First-principles data

Crystal; Space group; System; Method; Calculated band gap [eV]; observed
Hf4SeS3Te4; -; sheet; DFT-HSE06; 0.30; -
MgCdO2(1 1 0) slab; P4/mmm, tetragonal; film 6.9 angstroms in thickness; HSE06@PBE; 1.77; -
ScBC; -; (11-20) slab, around 7 angstroms thick, outermost scandium swapped out for hafnium; DFT-HSE06; 0.00; -
FeNiB2; I-4m2, tetragonal; -; DFT-PBE; 0.00; -
NiRu; P4/mmm, tetragonal; -; RPBE; 0.00; -
SnSiO4(1 0 0) slab; Pmn21, orthorhombic; film 8.9 angstroms in thickness; HSE06@PBE; 2.23; -
Al4N3P; P3m1; (11-20) surface, 8.2 Å film; DFT-r2SCAN; 1.40; -
Cs2PbSnBr2Cl4; I4/mmm, tetragonal; -; DFT-r2SCAN; 1.35; -
WMoC(0 0 1) slab; P21/c, monoclinic; film 12.2 angstroms in thickness; DFT-PBE; 0.00; -
low cristobalite (silica); -; (1 0 0) facet, film 10.1 angstroms in thickness; DFT-HSE06; 3.92; bulk SiO2 (amorphous, fused silica): band gap = 8.9 eV
KSbO2; C2/c, monoclinic; -; DFT-HSE06; 2.85; -
Au3Ag2; -; (001) film, about 7 Å thick ({110} on the underlying cubic axes), with Cd for the outermost Ag; DFT-PBEsol; 0.00; -
S; P3221; -; revPBE+D3(BJ); 1.63; S (Fddd): band gap = 2.6 eV (300 K)
BiSb3Te6; Cm, monoclinic; two-dimensional (2D) nanosheet, 1 ML; revPBE+D3(BJ); 0.84; bulk BiSb3Te6 (alloy, R-3m): band gap = 0.17 eV (FTIR absorption edge)
Sn3SeTe2(10-10) slab; P-3m1, trigonal; film 7.6 angstroms in thickness; DFT-HSE06; 0.81; -
PbSnSe2; R-3m; (11-20) surface, 8.5 Å film; revTPSS; 0.86; -
zinc-blende boron phosphide(1 1 0) slab; F-43m, cubic; film 9.6 angstroms in thickness; HSE06@PBE; 1.21; bulk BP (F-43m): band gap = 2.0 eV (298 K)
ferroelectric lithium tantalate; -; -; DFT (LDA); 3.76; band gap = 4.7 eV
perovskite potassium magnesium fluoride; Pm-3m, cubic; -; HSEsol; 9.50; -
Mo4SeS3Te4; -; two-dimensional (2D) nanosheet; DFT-HSE06; 1.77; -
InSbSeSTe; -; two-dimensional (2D) nanosheet; HSEsol; 1.13; -
Cs4SnGeI7Cl5; P1; -; HSE06@PBE; 1.34; -
CuScAsCl; R3m, rhombohedral; two-dimensional (2D) nanosheet, 1 ML; DFT-HSE06; 0.00; -
Ge2N2O(0 1 0) slab; Cmc21, orthorhombic; film 8.8 angstroms in thickness; HSE06@PBE; 2.79; -
Cd6SeS5; Cm, monoclinic; -; r2SCANh; 2.03; -
O1-nickel dioxide; -; -; vdW-DF; 0.76; -
PdNiGeSi(0 1 0) slab; Pmc21, orthorhombic; film 11.8 angstroms in thickness; DFT-PBEsol; 0.00; -
wurtzite ZnO; P63mc; (10-10) surface, 11.4 Å film; DFT (LDA); 0.88; bulk ZnO (P63mc): band gap = 3.44 eV (0 K)
Co2Cu(0 0 1) slab; P2/m, monoclinic; film 6.2 angstroms in thickness; DFT-PBE; 0.00; -
SnGeO4; P-421m, tetragonal; -; DFT-PBEsol; 0.99; -
Al5InAs6; Cm, monoclinic; -; DFT-HSE06; 2.10; -
CdGeBr6; R3, rhombohedral; two-dimensional (2D) nanosheet, 3L; HSE06@PBE; 2.44; -